First-principles data

Measurements on Mg2Ge (Fm-3m) find a band gap of 0.54 eV (polycrystal). When anticotunnite Mg2Ge is calculated with r2SCAN, the theoretical E_gap is 0.00 eV. We ran GW (G₀W₀@r2SCAN) on Sr3Ga3Ge2SbO14 [P321] ((0001) in-plane biaxial strain of -1.5%) and found that its theoretical E_gap is 5.70 eV. When Fr4K2I5Br [C2/m] is calculated with HSE06, the theoretical E_gap is 4.51 eV. When TiAuGa [F-43m] (-2.4% biaxial strain in the (001) plane) is calculated with TPSSh, the theoretical E_gap is 0.91 eV. When SrCdSi [I-4m2] is calculated with HSE06, the theoretical E_gap is 0.00 eV. When ScYIr4 intermetallic [F-43m] is calculated with N12-SX, the theoretical E_gap is 0.00 eV. When the tin lead gold bromide SnPbAuBr7 [P1] is calculated with HSE06, the theoretical E_gap is 1.71 eV. Experiment gives TaGe0.5Si1.5 (alloy) a band gap of 0 eV (metallic, no gap). When Ta2GeSi3 [C2] is calculated with HSE03+SOC, the theoretical E_gap is 0.00 eV. When Mg4Pd2GaAl intermetallic [P-6m2] is calculated with HSE06, the theoretical E_gap is 0.00 eV. When Hg6Se5S [C2] is calculated with HSE06+D3(BJ), the theoretical E_gap is 1.62 eV. When cubic perovskite CsCaCl3 [Pm-3m] is calculated with r2SCAN+D3(BJ), the theoretical E_gap is 6.11 eV. We ran HSE12 on HfTaAl2 [P4/mmm] and found that its theoretical E_gap is 0.00 eV. We ran HSE06 on InGaAsSb [I212121] and found that its theoretical E_gap is 0.31 eV. When N2S3O2 [C2/c] (at 4 gigapascals) is calculated with HSE06+D3(BJ), the theoretical E_gap is 2.01 eV. We ran SCAN+rVV10 on the tantalum tungsten molybdenum sulfide TaWMo2S8 [P3m1] and found that its theoretical E_gap is 0.00 eV. We ran GW (G₀W₀@HSE06) on H2HgNCl [Pmma] (uniaxial strain ∥ [010]: -0.5%) and found that its theoretical E_gap is 5.11 eV. We ran DD-r2SCANH on Zn3SbI3 [Pm] and found that its theoretical E_gap is 2.43 eV. When InAlBAs3 [Cm] is calculated with LDA, the theoretical E_gap is 0.32 eV. We ran PBEsol on SrCO3 [R3m] (under uniaxial strain of +1.5% in the [0001] direction, other dimensions fixed) and found that its theoretical E_gap is 4.34 eV. We ran r2SCAN on Mg2Pd3As [C2/m] and found that its theoretical E_gap is 0.00 eV. We ran DD-RSH-CAM on RbSrBi [P4/nmm] and found that its theoretical E_gap is 1.50 eV. As measured, Mo2N (phase not stated) has a band gap of 0 eV (a metal, no gap). We ran TM on the molybdenum nitride Mo2N [P-31m] and found that its theoretical E_gap is 0.00 eV. We ran LDA on the yttrium tantalum nitride YTaN2 [P63/mmc] and found that its theoretical E_gap is 0.00 eV. We ran HSE06 on the strontium silver cadmium phosphide Sr3Ag2Cd2P4 [P-3m1] and found that its theoretical E_gap is 0.70 eV. As measured, BaZr0.5Sn0.5O3 (alloy, Pm-3m) at ambient pressure has a band gap of 4.2 eV (UV-vis diffuse reflectance at room temperature). We ran DD-RSH-CAM on the barium zirconium tin oxide Ba2ZrSnO6 [Fm-3m] (at 2 gigapascals) and found that its theoretical E_gap is 7.25 eV. We ran HSE06 on AcLaTl2Se2S2 [P2/m] (under +0.75% shear between [010] and [100]) and found that its theoretical E_gap is 2.54 eV. We ran HSE06 on ZnCd4SSe4 [Imm2] (under +4.5% shear between [100] and [010]) and found that its theoretical E_gap is 1.58 eV. When ZnIn3SbTe4 [P1] (on the lattice of ZnIn3AsTe4) is calculated with LDA, the theoretical E_gap is 0.74 eV. When the indium gallium aluminum antimonide InGa3Al2Sb6 [Pmm2] is calculated with r2SCAN, the theoretical E_gap is 0.52 eV. When the hafnium vanadium gallium nitride HfV3Ga2N2 [P3m1] is calculated with HSE06, the theoretical E_gap is 0.00 eV. We ran r2SCAN on BaSr2ZnSi2O8 [P-3m1] and found that its theoretical E_gap is 5.29 eV. Experimentally, unstrained SnS2 (CdI2 type, berndtite, P-3m1) has a band gap of 2.2 eV. We ran r2SCAN+D3(BJ) on 2H-SnS2 [P-3m1] (+0.75% shear strain between [1-100] and [0001]) and found that its theoretical E_gap is 1.76 eV.